Computed values

We ran PET-OMat-S (machine-learned potential) on tetragonal CsRbH2 (#123) and found that its shear modulus (Hill average) is 7.09 GPa, its Young's modulus (Hill average) is 17.86 GPa, its elastic constant C11 is 43.03 GPa, its elastic constant C12 is -3.26 GPa, its elastic constant C13 is -2.59 GPa and its elastic constant C33 is 42.03 GPa. We ran DFT-PBE on tetragonal MnFeCo3Pt3 (#99) and found that its formation energy is -0.14 eV per atom. When gamma-Li3AsO4 (#62) (biaxial ε_∥ = -0.75%, (001) plane) is calculated with DFT-PBE, the lattice constant a is 10.81 Å, the lattice constant b is 6.295 Å, the lattice constant c is 5.176 Å, the density is 3.012 g/cm³, the mean distance to the nearest neighbour is 1.808 Å and the shortest distance from As to its first shell of neighbours is 1.717 Å. Experiment gives Li3AsO4 (Pnma) a = 10.76 Å (X-ray powder diffraction, on the paper's own axes). Experiment gives unstrained Li3AsO4 (orthorhombic, Pnma) a density of 3.07 g/cm³. When trigonal CsKHfF6 (#156) is calculated with PET-OMat-S (machine-learned potential), the volume is 19.2 Å³ per atom. When Si5Ge3 (P-43m) (-2% biaxial strain in the (110) plane) is calculated with B3LYP, the calculated smallest direct gap is 1.376 eV. When monoclinic WSiC2 (#8) is calculated with DFT-PBEsol (remark: doubtful: the average over energy may be far from the value at the Fermi level itself, and can even change the other way), the density of states within about 0.4 eV of the Fermi level is 0.344 states/eV per atom. When B2 NiAl (#221) (under 3 GPa) is calculated with r²SCAN+rVV10, the volume is 11.5 Å³ per atom. Measurements on NiAl (Pm-3m) at ambient pressure find a volume of 11.96 Å³/atom (diffraction). When orthorhombic PbMgF4 (#31) is calculated with HSE06@PBE, the calculated smallest direct gap is 6.068 eV. When HfTiGe2Si2 (C2) (-0.8% uniaxial strain along [001]) is calculated with DFT-PBE, the density of states within about 0.2 eV of the Fermi level is 0.349 states/eV per atom, the energy relative to the unstrained cell is 0.938 meV/atom and the uniaxial stress, positive in tension is -2.204 GPa. When CuO (P42/mmc) (at 2 GPa) is calculated with vdW-DF-cx, the density of states within about 0.2 eV of the Fermi level is 0.566 states/eV per atom and the mean Fermi velocity is 2.918 10⁵ m/s. When Pt (Fm-3m) is calculated with DFT-r2SCAN, the elastic constant C44 is 63.62 GPa, the Poisson's ratio (Hill average) is 0.405, the longitudinal speed of sound in a polycrystal is 4.042 km/s, the transverse speed of sound in a polycrystal is 1.616 km/s and the elastic Debye temperature is 219.6 K. Experiment gives it a C44 of 76.5 GPa (single crystal, 300 K), a Poisson's ratio of 0.39 (298 K), a longitudinal speed of sound of 3.96 km/s (298 K), a transverse speed of sound of 1730 m/s (293 K) and a Debye temperature of 240 K (low-temperature value). When hexagonal FeCo7 (#187) (biaxial ε_∥ = +0.8%, (0001) plane) is calculated with MEAM (force field), the volume is 11.3 Å³ per atom. When W2C (Pbcn) (+1.6% uniaxial strain along [001]) is calculated with PET-MAD-S 1.6 (machine-learned potential), the energy relative to the unstrained cell is 2.394 meV/atom and the uniaxial stress, positive in tension is 3.942 GPa. We ran GLLB-SC on Zn2SnGeO6 (R3) (+2.25% biaxial strain in the (0001) plane, other dimensions held) and found that its electron effective mass is 0.24 electron masses. When trigonal Ga7AlP8 (#156) (biaxial ε_∥ = -3%, (0001) plane) is calculated with revPBE, the hole mass (harmonic mean over directions) is 0.276 m_e, the energy relative to the unstrained cell is 23.32 meV/atom and the mean in-plane stress, positive in tension is -6.006 GPa. When trigonal Ge2Si (#156) (uniaxial ε_[11-20] = +1.5%, ε_⊥ = 0) is calculated with DFT-PBEsol, the energy relative to the unstrained cell is 2.328 meV/atom and the uniaxial stress, positive in tension is 2.267 GPa.